Formula  Space group  System  Method  Result  lab value
HfAl  P-6m2  -  PBEsol  N(E) within ~0.2 eV of E<sub>F</sub> 1.060 states/eV per atom; average Fermi velocity 3.814 10⁵ m/s  -
ordered Mg<sub>0.75</sub>Zn<sub>0.25</sub>O  No. 156  -  r²SCAN  formation energy per atom -2.59 eV atom⁻¹  -
CoNi<sub>3</sub>O<sub>4</sub>  No. 65  +3% uniaxial strain parallel to [001]  PBE  average volume per atom 9.6 Å3/atom  -
Hg2STe  P63mc  -  PBEsol+D3(BJ)  lowest q = 0 optical phonon frequency ν<sub>opt</sub> (minus sign if imaginary) 10.32 cm⁻¹  -
CoPd  No. 59  (010) plane strained biaxially by +0.75%  PBEsol  average volume per atom 12.7 Å3/atom  -
PtPdGeSi  No. 8  -  PBEsol  N(E) within ~0.4 eV of E<sub>F</sub> 0.260 states/eV per atom; total-energy difference E − E(ordered Pm) -7.280 meV per atom  -
LiZn  No. 221  -  PBEsol  formation energy per atom -0.11 eV atom⁻¹  -
MnCdTe<sub>2</sub>  No. 160  keeping the MnHgTe<sub>2</sub> lattice  LDA  largest single-site spin moment (m<sub>max</sub>) 4.707 Bohr magnetons  -
MgZn<sub>2</sub>O<sub>3</sub>  No. 156  -3% equibiaxial strain in (0001), other strain components zero  PBE+D3  computed bandgap 1.32 eV  MgZn2O3 (alloy, P63mc): band gap 3.99 eV (film, optical transmission)
HfWO<sub>5</sub>  No. 31  (100) plane strained biaxially by +2%  r²SCAN  average volume per atom 14.6 Å3/atom  -
cuprite Cu<sub>2</sub>O  -  [001]–[110] shear strain: +3%  rigid-ion Morse (force field)  ΔE vs. the undeformed cell 0.722 meV per atom; shearing stress (τ) 0.592 GPa  -
Ga<sub>2</sub>AlAs<sub>2</sub>Sb  No. 156  -  SevenNet-0 (machine-learned potential)  arithmetic mean of the Voigt and Reuss shear moduli 22.22 GPa; modulus of elasticity (Hill average) 58.47 GPa; elastic stiffness coefficient c<sub>11</sub> 85.12 GPa; elastic stiffness coefficient c<sub>12</sub> 38.01 GPa; elastic stiffness coefficient c<sub>13</sub> 34.01 GPa; elastic stiffness coefficient c<sub>33</sub> 93.33 GPa  -
WMo3S8  P-6m2  -0.75% uniaxial strain along [11-20]  PBE+D3(BJ)  lattice parameter along the a axis 3.147 angstrom; cell length c 24.18 angstrom; calculated density 5.855 g/cm³; mean nearest-neighbor separation 2.397 angstrom; shortest Mo nearest-neighbour distance 2.395 angstrom; maximum first-shell Mo–neighbour separation r<sub>max</sub> 2.402 angstrom  -
NdNi₃Sn₉  R32  -  PBE  formation energy per atom -0.14 eV atom⁻¹  -
BiSb3Se2Te4  Cm  +1.6% biaxial strain in the (001) plane, other dimensions held  PBEsol  mean nearest-neighbor separation 2.958 angstrom; shortest Se nearest-neighbour distance 2.827 angstrom; maximum first-shell Se–neighbour separation r<sub>max</sub> 3.111 angstrom  -
4H-Au  No. 194  -  LDA  lowest q = 0 optical phonon frequency ν<sub>opt</sub> (minus sign if imaginary) 29.28 cm⁻¹  -